Calculated properties

Formula	Symmetry	measured	Method	V/N [Å³ per atom]
zircon-type YVO4	-	volume = 13.28 Å³/atom (diffraction)	DFT (r2SCAN)	13.3
SrCaTiO4	P4/nmm	-	DFT (r2SCAN)	13.0
PbZnO2	Pnnm	-	DFT (r2SCAN)	18.0
Ti6O	P-31c	volume = 15.49 Å³/atom (diffraction)	DFT (r2SCAN)	15.2
LaYNiGa2	Cmcm	-	DFT (r2SCAN)	21.6
PrCoSi	P4/nmm	-	DFT (r2SCAN)	19.4
Pb12O17	P1	-	DFT (r2SCAN)	17.8
YNiSi	P63/mmc	-	DFT (r2SCAN)	18.1